Computed values

Ba3SnS4 (barium tin sulfide) (Pmm2), pressurized to 6 GPa
functional: DFT-LDA
calculated minimum direct band gap: 1.254 eV

ordered Mg0.5Zn0.5S0.5Se0.5 (Pmm2), +2% (001) biaxial strain
functional: LAK
calculated minimum direct band gap: 2.896 eV

vacancy-ordered double perovskite Rb2SnCl6, -1% [001] uniaxial strain
functional: HSE
calculated minimum direct band gap: 3.866 eV
experiment: unstrained Rb2SnCl6 (Fm-3m): optical gap = 4.42 eV (powder, diffuse reflectance)

Sc5YN6 (scandium yttrium nitride) (P2/m)
functional: r²SCAN0
calculated minimum direct band gap: 1.893 eV